beta-Si3N4, started as P63/m by HSE06@PBE => computed minimum direct band gap 5.961 eV; vs experiment: Si3N4 (Fd-3m): band gap 4.85 eV (powder, soft X-ray emission and absorption)
ReMo3S8 in P-6m2 by PBE+D3(BJ) => formation energy from the elements -0.86 eV atom⁻¹
Sn4Pt in Ccce by DFT (r2SCAN) (remark: doubtful: the k-mesh, or the interpolation on it, may be too coarse) => unit-cell parameter a 6.461 Å, c 6.459 Å; vs experiment: a = 6.418, b = 11.366, c = 6.384 Å (orthorhombic Sn4Pt, Ccce setting, diffraction refinement, on the paper's own axes)
Ni2CoFe2 in R-3m by MEAM (force field) => softest optical mode frequency at q = 0 (negative if unstable) 79.08 1/cm
Li2CdPb in F-43m by revPBE => average volume per atom 22.3 Å^3/atom; vs experiment: volume 19.97 Å³/atom (diffraction)
PbGe in I-4m2, on the lattice of PbSi by DFT-PBE (remark: doubtful) => electronic density of states near the Fermi level (within about 0.2 eV) 0.493 states/eV per atom
ordered Hf0.5Zr0.5GeO4 in C2/m by WC => directional harmonic mean hole mass ⟨1/mh*⟩⁻¹ 1.680 m0
TaZrBa2O6 in P4/mmm by DFT-PBEsol => average volume per atom 14.1 Å^3/atom
fcc Co by DFT-PBE => magnetic moment 1.61 μB/atom; vs experiment: saturation moment per atom 1.753 μB (fcc, 0 K)
ordered Hf0.75Zr0.25Se2, freestanding sheet by DFT (r2SCAN) => E_vac − E_CBM 5.03 eV
LuHf in P-6m2 by DFT (LDA) => electronic density of states near the Fermi level (within about 0.2 eV) 1.291 states/eV per atom, average band velocity magnitude at EF 2.719 10⁵ m/s
ReHfS2Se2 in P-6m2, -1.2% biaxial strain in the (0001) plane by DFT (LDA) => electronic density of states near the Fermi level (within about 0.2 eV) 0.487 states/eV per atom